Crystal; Symmetry; Case; Functional; Remark; Electron affinity [eV]; experiment
TiO2; -; thin (001)-oriented layer, t ≈ 9 Å, outermost O atoms replaced with S; DFT (PBE); -; 5.2; -
BiSbSe2Te; -; 2D slab; DFT (PBEsol); -; 4.7; -
(11-20)-oriented GaAlNP surface; P3m1; slab thickness = 5.2 Å; DFT-LDA; -; 4.1; -
(010)-oriented BaSe2 surface; C2/c; slab thickness = 4.8 Å; r2SCAN+D3(BJ); -; 3.8; -
(001)-oriented ZnSnO3 surface; C2/m; slab thickness = 15.3 Å; DFT (PBE); -; 6.0; -
(100)-oriented ordered Mg0.4Cd0.4Hg0.2Te0.2Se0.8 surface; C2; slab thickness = 14.5 Å; optB88-vdW; doubtful: the cells may differ in a second way, such as a distortion that only some of them made, so their differences needn't come from the stated change; 4.8; -
3R-WS2; R3m; 2D slab, 2-layer-thick film; DFT-LDA; doubtful; 4.1; -
(110)-oriented ordered CsAuBr1.5Cl1.5 surface; Fmm2; slab thickness = 4.0 Å; DFT (PBE); doubtful: the k-mesh, or the interpolation on it, may be too coarse; 4.9; -
orthorhombic SnSe; Pnma; 2D slab, 3-layer-thick film; rVV10; -; 3.8; SnSe (orthorhombic (GeS-type, Pnma)): electron affinity = 4.03 eV ((100) face, photoemission plus optical absorption)
(001)-oriented Ruddlesden-Popper Sr2TiO4 surface; -; slab thickness = 6.3 Å; WC; -; 1.6; -
(10-10)-oriented MgS surface; P63mc; slab thickness = 3.5 Å; DFT (PBE); -; 3.6; -
(110)-oriented YSc2N3 surface; I4/mmm; slab thickness = 4.6 Å; DFT (PBEsol); -; 2.7; -